Calculated properties

| Crystal | Symmetry | Case | observed | Method | Volume [A^3/atom] |
|---|---|---|---|---|---|
| orthorhombic Al4GeSiS10 | Pmn21 | - | - | PET-OMat-S (machine-learned potential) | 22 |
| t-ZrO2 | - | - | volume 11.16 Å³/atom (diffraction) | DFT (PBEsol) | 11 |
| tetragonal AuSbO2 | P4mm | - | - | SevenNet-l3i5 (machine-learned potential) | 15 |
| trigonal W2SSe3 | P3m1 | uniaxial [1-100] strain of -0.5% | - | GFN1-xTB (tight binding) | 18 |
| monoclinic SnSi5C6 | Cm | +1.2% (001) biaxial strain | - | GFN1-xTB (tight binding) | 12 |
| monoclinic Ga3AlO6 | Cm | uniaxial [010] strain of -1% | - | GFN1-xTB (tight binding) | 11 |
| HfZrTa2Te8 | P2/m | +2.4% uniaxial strain along [010] | - | r2SCAN+D3(BJ) | 29 |
| α-W2C | P-3m1 | - | - | revTPSS | 12 |
| rhombohedral PdCo3GeSi3 | R3 | +2% (0001) biaxial strain | - | PET-MAD-S 1.6 (machine-learned potential) | 12 |
| tetragonal CsTlClBr | P4mm | - | - | DFT-LDA | 37 |
| rhombohedral InGaSeTe | R3m | -1% (0001) biaxial strain | - | SevenNet-0+D3(BJ) (machine-learned potential) | 29 |
| cubic perovskite BaTiO3 | - | +3% (110) biaxial strain | unstrained BaTiO3 (Pm-3m): volume 13.14 Å³/atom (298 K, diffraction) | DFT (PBE) | 14 |